First-principles data

According to PBE, SnSi4C5 (R3m) has a bulk modulus B0 of 188 GPa.
At the PBEsol level, Ni2AgSn (Fm-3m) shows an atomic volume of 14.1 A^3/atom.
According to LDA, O2 Sn1 Zn1 (P4mm, #99) (at the lattice parameters of CdSnO2) has a calculated min. direct gap of 1.829 eV.
At the GFN1-xTB (tight binding) level, Ge3 Si5 (Amm2, #38) ([010] axis strained by -2.4%, remaining dimensions unchanged) (remark: without LO-TO splitting) shows a highest-frequency Γ mode without LO–TO splitting of 450 cm-1.
According to PBE, Hf1 Si8 Ti3 Zr4 (Pm, #6) (ε_biax = -0.75% in the (001) plane) has a maximum first-shell bond length around titanium of 2.834 Å and an ε⊥ (normal to the (001) plane) of 0.395 %.
At the LDA level, Fe2 Ni1 Pd1 Pt2 (Cm, #8) shows a magnetic moment per atom of 1.19 μ_B/atom.
According to TPSS, alpha-scandium (ε_biax = +1.5% in the (10-10) plane) has an electronic density of states near the Fermi level (within about 0.2 eV) of 2.086 states/eV per atom and a mean magnitude of the group velocity on the Fermi surface of 2.198 10⁵ m/s.
According to PBEsol, Ag3 Au2 In5 Sn2 (Cm, #8) (ε_biax = -1% in the (001) plane) has an electronic density of states near the Fermi level (within about 0.4 eV) of 0.366 states/eV per atom.
According to LDA, trigonal tellurium (P3121, #152) has an atomic volume of 32.1 A^3/atom. In the lab, it shows a volume of 33.77 Å³/atom (diffraction).
According to LDA, Hf1 S4 Zr1 (P-3m1, #164) (ε_biax = +1.5% in the (0001) plane) has an atomic volume of 21.2 A^3/atom.
At the rev-vdW-DF2 level, phosphorus(V) fluoride (PF5) (P63/mmc, #194) (remark: doubtful) shows a directional harmonic mean hole mass ⟨1/mh*⟩⁻¹ of 8.499 m_0.
At the SevenNet-0 (machine-learned potential) level, CsCl-type CuZr (uniaxial [110] strain of -1%) shows an atomic volume of 17.5 A^3/atom.